Computed values

[HSE] tetragonal NaLiS (space group P4/nmm, No. 129): calculated least direct gap = 4.21 eV
[r²SCAN] hexagonal CsLaAu4(0001) slab (space group P6/mmm, No. 191), same orientation, cut at a different position: surface energy = 0.46 J/m²
[DD-RSH-CAM, with the vacuum from r²SCAN+rVV10] monoclinic Na2PbHg3Cl12(001) slab (space group C2/m, No. 12): ionisation energy by DD-RSH-CAM = 9.55 eV, electron affinity by DD-RSH-CAM = 5.22 eV
[our DFT code (PBEsol)] AlN: AlN with 1 C, 1 Si and 2 H added, and 1 Al and 1 N removed, structure b19089: energy from the start = -0.45 eV
[GGA-PBE] ScGa2 (space group Imma): calculated band gap = 0.00 eV
[r²SCAN+rVV10] Cs3ScCl6 (space group P21/c), no spin: formation energy = -2.45 eV per atom
[r²SCAN+rVV10, averaged at 300 K] rhombohedral LuInF6 (space group R-3, No. 148): mean hole mass = 19.54 mₑ
[HSE] CsAcMo2O8 (space group I-4): calculated least direct gap = 5.00 eV
[r²SCAN+rVV10] tetragonal ordered Cd0.5Zn0.5S (space group I-42d, No. 122): calculated band gap = 1.97 eV
[GGA-PBE] Ni Σ5(310) with Hf: work of separation = 4.41 J/m², segregation energy = -1.83 eV per solute, embrittling potency = -1.04 eV per solute, segregation energy of the least bound solute = -1.83 eV
[PET-MAD] cubic Co23B6(111) slab (space group Fm-3m, No. 225): adsorption energy of whole N2 by a learned potential, which relaxed the structures = -1.07 eV
[HSE] monoclinic Mg2Au3PaO6 (space group C2/m, No. 12): calculated band gap = 2.96 eV
[r²SCAN+rVV10] cubic Ba3AuN(211) slab (space group Pm-3m, No. 221): work function = 2.28 eV
[r²SCAN] trigonal NaTa2N3 (space group P-3m1, No. 164): net magnetic moment = 0.00 μB per atom
[r²SCAN] monoclinic TaCo2Ni (space group C2/m, No. 12): density = 12.47 g/cm³, energy above competing phases = -6 meV/atom, cohesive energy = 5.71 eV/atom, states at Fermi level = 0.38 per eV per atom
[r²SCAN] rhombohedral BaTh3Ag2Ge4(0001) slab (space group R-3m, No. 166), same orientation, cut at a different position: surface energy = 0.99 J/m²
[r²SCAN] C14 HfAl2 (space group P6_3/mmc, No. 194): volume = 17.1 Å³ per atom
[VASP (PBE, initial state)] H2N-Si(O)-CH2-Si-H dimer configuration: Si 2p shift of the right atom = -0.02 eV
[r²SCAN+rVV10] rhombohedral LiAgF6 (space group R-3, No. 148): calculated band gap = 1.77 eV
[HSE06+D3] CaPbHg3Cl12 (space group C2): net magnetic moment = 0.00 μB per atom
[r²SCAN+rVV10] monoclinic K2ZrBr2Cl4 (space group C2/m, No. 12): formation energy = -2.14 eV per atom
[GGA-PBE] H2N–Si–Si–OCH3 surface dimer under −0.5% strain: strain and crowding energy = 0.16 eV per dimer, ionisation energy = 3.71 eV
[r²SCAN] α-magnesium hydride: density = 1.45 g/cm³, energy above competing phases = -265 meV/atom, cohesive energy = 2.39 eV/atom [experimental value: density = 1.45 g/cm³, cohesive energy = 2.27 eV per atom]
[r²SCAN] CsBa2PtAg5 (space group P-6m2), (0001) surface, another cut: surface energy = 0.41 J/m²
[r²SCAN] hexagonal UCoSn (space group P-62m, No. 189): net magnetic moment = 0.71 μB per atom [experimental value: saturation moment per atom = 0.4033 μB]
[r²SCAN+rVV10] hexagonal BaAlGe (space group P-6m2, No. 187): formation energy = -0.59 eV per atom
[r²SCAN] rhombohedral Al4Si2C5 (space group R-3m, No. 166): net magnetic moment = 0.00 μB per atom
[r²SCAN+rVV10, against HSE06's band edges] B2SeS2 (space group I41md), P on S's site: dopant's acceptor level above the valence-band top = 1.32 eV, defect's deepest level, from the nearer band edge = 1.32 eV
[GGA-PBE] surface with F–Si(NH)–CH2–Si–F dimers under +0.5% applied strain: strain and crowding energy = 1.07 eV per dimer, ionisation energy = 5.17 eV
[r²SCAN] monoclinic BaYF5 (space group C2/c, No. 15): net magnetic moment = 0.00 μB per atom
[r²SCAN+U] pyrochlore Tl2Mn2O7: formation energy = -1.43 eV per atom
[GGA-PBE] AuBe5-type ZrNi5 (space group F-43m): largest atomic moment = 0.28 μB, magnetisation = 0.09 T, size of the spin polarisation at Fermi level = 28 %, lead of parallel spins over the best other order = 5 meV per magnetic atom